ordered Sn0.25Si0.25Ge0.5 [R3m, no. 160], biaxial ε_∥ = +2%, (10-10) plane; PBEsol; mean atomic volume 25.5 Å3/atom
ordered Ga0.75Al0.25P0.75As0.25 [Cm, no. 8], biaxial ε_∥ = +3%, (010) plane; PBEsol; mean atomic volume 21.7 Å3/atom
Cd2SSe [R3m], +1.5% biaxial strain in the (0001) plane; PBE+D3; mean atomic volume 27.7 Å3/atom
WNi2Al [Fm-3m, no. 225]; r2SCAN; mean atomic volume 12.6 Å3/atom
LaYO3 [C2/m], -2% biaxial strain in the (001) plane; r2SCAN; mean atomic volume 14.6 Å3/atom
ordered In0.5Ga1.5O3 [Cm, no. 8]; LDA; mean atomic volume 10.7 Å3/atom
nevskite (BiSe) [P-3m1], +1% biaxial strain in the (0001) plane; PBE+D3(BJ); mean atomic volume 29.3 Å3/atom [observed: unstrained BiSe (Fm-3m): volume 26.87 Å³/atom (diffraction)]
strontium aluminum tantalate [R-3, no. 148]; SevenNet-l3i5 (machine-learned potential); mean atomic volume 12.2 Å3/atom